NaOH in P4/nmm was studied in GW (G0W0@PBE), where its calculated minimum direct band gap equals 6.370 eV. spinel CdAl2O4 in Fd-3m was studied in PBEsol, where its density equals 5.175 g/cc, its average nearest-neighbor distance ⟨dNN⟩ equals 1.968 Å, its a-axis length equals 8.394 Å and its Al-site bond length averaged over the 6 nearest neighbours equals 1.944 Å. Within GFN1-xTB (tight binding), AlB7N8 in Cmm2 ([001] axis strained uniaxially by -2%) (remark: doubtful: it relaxed to a cell whose proportions differ from the given one's by over 8%) is found to have a hole eff. mass (directional harmonic avg.) of 0.984 mₑ, a strain-induced change in total energy of 7.503 meV/atom and a uniaxial stress σ (positive in tension) of -11.79 GPa. Pt2AuAg in P2/m (under +1.8% shear between [010] and [001]) was studied in PBEsol, where its average DOS within approximately ±0.2 eV of the Fermi level equals 0.493 states/eV per atom, its strain-induced change in total energy equals 0.828 meV/atom and its τ equals 0.939 GPa. In2AlP2As in P3m1 (under 0.5 GPa pressure) was studied in MACE-MPA-0 (machine-learned potential), where its mean atomic volume equals 25.3 Å3/atom. TaP in I41md ([100] axis strained uniaxially by -3%) was studied in r2SCAN, where its strain-induced change in total energy equals 12.72 meV/atom and its uniaxial stress σ (positive in tension) equals -8.595 GPa. Mg3SeTe2 in Imm2 was studied in PBEsol, where its lowest q = 0 optical phonon frequency ν_opt (minus sign if imaginary) equals 48.59 cm-1. Within PBEsol, aphthitalite (K3NaS2O8) (biaxially strained by +2.4% in the (10-10) plane, cell otherwise fixed) is found to have an average nearest-neighbor distance ⟨dNN⟩ of 1.821 Å, a shortest Na–neighbor distance in the first coordination shell of 2.355 Å and a d_max from Na to its first coordination shell of 2.426 Å. Within PBEsol, Al3Ga3N4As2 in P3m1 ((0001)-plane biaxial strain: +2.4%) is found to have an average DOS within approximately ±0.4 eV of the Fermi level of 0.109 states/eV per atom, a strain-induced change in total energy of 10.19 meV/atom and a direction-averaged in-plane stress σip (positive for tension) of 4.950 GPa. Within PBE+D3(BJ), Bi2Sb2S3Te3 in R3m ((001)-plane biaxial strain: +2%) is found to have a mean atomic volume of 28.7 Å3/atom. bcc Ta ((001)-plane biaxial strain: -2%) was studied in PBEsol, where its mean atomic volume equals 17.3 Å3/atom. In the lab, unstrained Ta (Im-3m) shows a volume of 18.06 Å³/atom (diffraction). Within HSE06@PBE, PbSnO2 in P4mm is found to have a calculated minimum direct band gap of 2.539 eV.